Calculated properties

With HSE06, we obtain for rhombohedral CdZn₃S₂Te₂ (space group R3m) a calculated smallest direct gap of 0.713 eV.
Calculations on PtTe2 (space group P-3m1) (-0.8% biaxial strain in the (0001) plane) with PBEsol (remark: doubtful: it relaxed to a cell whose proportions differ from the given one's by over 8%) yield a lowest optical phonon at the zone centre (negative if imaginary) of 107.2 cm⁻¹.
With PET-OMat-S (machine-learned potential), we obtain for tetragonal scandium gallium aluminum nitride Sc₂GaAlN₄ (space group I4̄) a shear modulus (Hill average) of 62.00 GPa, a Young's modulus (Hill average) of 164.1 GPa, an elastic constant C11 of 212.4 GPa, an elastic constant C12 of 125.5 GPa, an elastic constant C13 of 130.6 GPa and an elastic constant C33 of 193.4 GPa.
With r²SCAN, we obtain for hexagonal silver thioaluminate (space group P6₃/mmc) a volume of 19.7 Å³/atom. In the lab, AgAlS2 (P3m1) shows a volume of 18.14 Å³/atom (diffraction).
With PBEsol, we obtain for tetragonal rubidium gold iodide Rb₅AuI₄ (space group I4/mmm) a volume of 47.2 Å³/atom.
With AFQMC, we obtain for orthorhombic ordered Ca₀.₂₅Sr₀.₇₅S (space group Cmmm) a cohesive energy of 4.838 eV/atom.
Calculations on tetragonal EuCa₃Zn₂ intermetallic (space group P4mm) with HSE06 yield a transverse speed of sound in a polycrystal of 2.104 km/s and an elastic Debye temperature of 218.0 K.
With r²SCAN, we obtain for MgZr2Si (space group P4/mmm) a formation energy of -0.29 eV/atom.
With PBEsol, we obtain for monoclinic K₄H₂SeSI₂ (space group Pm) a longitudinal speed of sound in a polycrystal of 2.706 km/s, a transverse speed of sound in a polycrystal of 1.421 km/s and an elastic Debye temperature of 150.3 K.
Calculations on tetragonal ordered Rb₀.₅Na₀.₅Br (space group P4/nmm) with PBEsol (remark: doubtful: the cell is unstable against strain in DFT) yield an elastic constant C11 of -118.7 GPa, an elastic constant C12 of 151.7 GPa, an elastic constant C13 of 4.95 GPa, an elastic constant C33 of 22.01 GPa and an elastic constant C44 of 2.23 GPa.
Calculations on La4CuAu2Ge (space group Pmm2) with PBEsol yield a bulk modulus of 65 GPa.
Calculations on trigonal thallium tin gallium fluoride TlSnGaF₆ (space group P3) with PBEsol (remark: doubtful) yield a volume of 16.9 Å³/atom.
Calculations on SrCaAl4O8 (space group Pm) with PBEsol yield a formation energy of -3.09 eV/atom.
With PET-OMat-S (machine-learned potential), we obtain for half-Heusler TaFeSb a shear modulus (Hill average) of 78.66 GPa, a Young's modulus (Hill average) of 204.6 GPa, an elastic constant C11 of 317.1 GPa, an elastic constant C12 of 97.56 GPa, an elastic constant C44 of 62.78 GPa and a Poisson's ratio (Hill average) of 0.300.
With optB88-vdW, we obtain for trigonal Fe₂Zn₃ intermetallic (space group P3̄m1) a calculated band gap of 0.00 eV.
Calculations on rhombohedral La₂Se₂S (space group R3̄m) with r²SCAN+D3(BJ) yield a highest zone-centre vibration of the computed cell of 227.9 cm⁻¹.